1. rhombohedral Ga2Al3As4Sb (R3m), (11-20) surface plane, 6.2 Å film: optB88-vdW ionization potential 5.24 eV
2. chalcopyrite copper indium selenide (I-42d), (110) surface plane, 10.2 Å film: r²SCAN+D3(BJ) ionization potential 5.13 eV [observed: CuInSe2 (I-42d): ionisation energy 5.65 eV (single crystal, (011) face, photoelectron spectroscopy)]